DFT-PBE gives orthorhombic TiTaSi4 [F222] (at 12 GPa) a unit-cell parameter a of 4.711 Å, a unit-cell edge length b of 8.106 Å, a lattice constant c of 8.492 Å, a density of 6.988 g/cc, a nearest-neighbor distance averaged over all atoms of 2.505 Å and a minimum first-shell coordination distance d_min of Ti of 2.531 Å.
DFT-HSE06 predicts that cubic SiGeC4N8 [P-43m] has a theoretical minimum direct band gap of 5.602 eV.
DFT (LDA) gives hcp copper [P63/mmc] a wavenumber of the lowest-lying optical phonon at the Brillouin zone centre (negative if imaginary) of 113.5 cm⁻¹.
PET-OMat-S (machine-learned potential) predicts that tetragonal Ru2ZrN3 [I4/mmm] has an enthalpy of formation of -0.17 eV/atom.
MACE-MPA-0 (machine-learned potential) gives tetragonal bismuth scandium oxide [P4mm] (at 4 GPa) a wavenumber of the lowest-lying optical phonon at the Brillouin zone centre (negative if imaginary) of -112.8 cm⁻¹.
CHGNet 0.3.0 (machine-learned potential) gives rhombohedral Sn3Si4Ge7 [R3m] (+1.5% biaxial strain in the (0001) plane) (remark: doubtful: it relaxed to a cell whose proportions differ from the given one's by over 8%) a cell volume per atom of 25.3 Å^3/atom.
DFT-PBE gives orthorhombic VAu2Cu [Fmmm] a magnetization M of 0.00 μB/atom.
PET-OMat-S+D3(BJ) (machine-learned potential) gives hexagonal Ti3Si3N8 [P-6] an elastic stiffness coefficient c44 of 47.36 GPa, a Poisson's ratio (Voigt–Reuss–Hill average) of 0.362, a longitudinal sound velocity v_l (polycrystalline) of 8.630 km s⁻¹, a polycrystalline transverse sound velocity of 4.012 km s⁻¹ and a Debye temperature Θ_D from the average sound velocity of 586.2 K.
PBE+D3(BJ) predicts that monoclinic HfPtS4 [P2/m] (+1.5% uniaxial strain along [100]) has a cell volume per atom of 20.0 Å^3/atom.
MEAM (force field) predicts that FeCoNi [P3m1] has an elastic stiffness coefficient c44 of 65.64 GPa.
DFT-r2SCAN predicts that orthorhombic chromium orthoniobate [Cmmm] (spins ferromagnetic) (remark: doubtful: it includes the strain energy of another functional's geometry) has an enthalpy of formation of -2.68 eV/atom.
PET-OMat-S (machine-learned potential) gives orthorhombic HfTa2C3 [Cmcm] a cell volume per atom of 11.6 Å^3/atom.
PET-MAD-S 1.6 (machine-learned potential) predicts that rhombohedral CoNiSi4 [R-3m] has a cell volume per atom of 12.6 Å^3/atom.
rev-vdW-DF2 gives tetragonal ZnPbO2 [P4mm] (-1% uniaxial strain along [100]) (remark: doubtful) a conduction-band effective mass of 0.71 m_0.
DFT-PBEsol predicts that monoclinic bismuth antimonide [P2/c] (+1% biaxial strain in the (001) plane, other dimensions held) has a nearest-neighbor distance averaged over all atoms of 2.972 Å, a minimum first-shell coordination distance d_min of Sb of 2.934 Å and a longest Sb bond length in the first coordination shell of 3.501 Å.
DFT-r2SCAN gives cubic Sn3As2 [Pn-3m] (remark: doubtful: the k-mesh, or the interpolation on it, may be too coarse) a density of states N(E) averaged over approximately E_F ± 0.2 eV of 0.267 states/eV per atom.
MACE-MPA-0 (machine-learned potential) predicts that rhombohedral Sc2In3Ga3O12 [R3] has a wavenumber of the lowest-lying optical phonon at the Brillouin zone centre (negative if imaginary) of 99.67 cm⁻¹.
DFT-PBEsol predicts that Fe4CoNi [Pm] has a magnetization M of 2.05 μB/atom.
CHGNet 0.3.0+D3(BJ) (machine-learned potential) gives tetragonal PbAl2ZrO6 [I-42m] (at 5 GPa) a cell volume per atom of 10.2 Å^3/atom.
DFT-r2SCAN predicts that orthorhombic ZrV2TaSi8 [C222] has a theoretical band gap of 0.00 eV.
DFT-PBEsol gives wurtzite gallium(III) antimonide (+2.4% biaxial strain in the (0001) plane) an ε_⊥ (normal to the (0001) plane) of -1.035 %.
optB88-vdW predicts that InS [R3m] has an arithmetic mean of the Voigt and Reuss shear moduli of 16.48 GPa, an aggregate Young's modulus Y (VRH) of 41.81 GPa, an elastic stiffness coefficient c11 of 72.76 GPa, an elastic stiffness coefficient c12 of 23.98 GPa and an elastic stiffness coefficient c13 of 14.79 GPa.
LAK predicts that orthorhombic FeNi2 [Fmmm] has a magnetization M of 1.44 μB/atom. In experiments on FeNi2 (alloy, Fm-3m), the saturation moment per atom is 1.444 μB (2 K, SQUID).
DFT-PBEsol predicts that ZrSi2O6 [C222] (-2.4% biaxial strain in the (001) plane) has a cell volume per atom of 16.8 Å^3/atom.
rev-vdW-DF2 gives 1T-titanium(IV) selenide (-0.8% biaxial strain in the (0001) plane) a density of states N(E) averaged over approximately E_F ± 0.2 eV of 0.315 states/eV per atom, an average Fermi velocity of 3.997 10⁵ m/s, a strain energy per atom of 1.345 meV atom⁻¹ and a mean in-plane normal stress in the tension-positive convention of -1.049 GPa.
DFT-PBEsol gives monoclinic CsAuBr2Cl [Cm] (+1% biaxial strain in the (100) plane) a hole effective mass (harmonic mean over directions) of 0.126 m_0, a strain energy per atom of 0.462 meV atom⁻¹ and a mean in-plane normal stress in the tension-positive convention of 0.284 GPa.
PBE0 predicts that monoclinic La2ScInO6 [P21/c] (+3.38% shear strain between [010] and [001]) has a theoretical band gap of 5.75 eV.
DFT-PBEsol gives willemite-II trisilicon tetranitride (remark: doubtful: it includes the strain energy of another functional's geometry) an enthalpy of formation of -1.09 eV/atom. In experiments on Si3N4 (phase not stated), the formation enthalpy is -787.8 kJ/mol (298.15 K).
SevenNet-l3i5+D3(BJ) (machine-learned potential) predicts that trigonal In2AlAsSb2 [P3m1] (at 2 GPa) (remark: without LO-TO splitting) has a highest-frequency Γ mode without LO–TO splitting of 359 cm⁻¹.
PET-OMat-S (machine-learned potential) predicts that cubic Na3Cd [Fm-3m] (remark: without LO-TO splitting) has a highest-frequency Γ mode without LO–TO splitting of 136 cm⁻¹.
SevenNet-l3i5 (machine-learned potential) gives SnSi5C6 [Cm] (-2% biaxial strain in the (001) plane) a strain energy per atom of 14.03 meV atom⁻¹ and a mean in-plane normal stress in the tension-positive convention of -10.28 GPa.
DFT-PBEsol gives monoclinic TaNbSe5 [Pm] an enthalpy of formation of -0.37 eV/atom.